First-principles data

formula & symmetry & case & functional & remark & result & lab value \\
\hline
RuNi & P-3m1 & - & PBEsol & - & density of states within about 0.2 eV of the Fermi level 1.459 states/eV per atom; mean Fermi velocity 2.737 10⁵ m/s; Drude plasma energy (mean over directions) 5.965 eV; Drude plasma energy (in the basal plane) 5.900 eV; Drude plasma energy (along c) 6.092 eV; resistivity times mean free path, ρλ (mean over directions) 5.543 10⁻¹⁶ Ω m² & - \\
Ru & - & uniaxial strain ∥ [1-100]: -2% & PBEsol & without LO-TO splitting & highest zone-center phonon frequency 263 cm⁻¹ & - \\
Al3NAs2 & I-4m2 & (001) biaxial strain, ε = +1.5% & r2SCAN & - & lattice constant a 3.782 Å; lattice constant c 15.04 Å; density 3.780 g/cm³; mean distance to the nearest neighbour 2.225 Å; shortest distance from As to its first shell of neighbours 2.399 Å; longest distance from As to its first shell of neighbours 2.405 Å & - \\
LuRu & Pm-3m & - & rev-vdW-DF2 & - & formation energy -0.40 eV per atom & - \\
TaCo2Ni & P4/mmm & - & HSE06 & - & density of states within about 0.2 eV of the Fermi level 0.191 states/eV per atom; spin polarisation near the Fermi level -48.24 %; largest spin moment on one atom 1.129 μB & - \\
Cs2TiCl6 & Fm-3m & - & HSE06 & - & calculated band gap 3.63 eV & Cs2TiCl6 (Fm-3m): optical gap 2.54 eV (film, optical absorption onset) \\
CsLiSe & P4/nmm & - & PBEsol & - & static dielectric constant 9.1 & - \\
Mg2Cd2S3Te & R3m & - & PBEsol & - & lowest optical phonon at the zone centre (negative if imaginary) 30.56 cm⁻¹ & - \\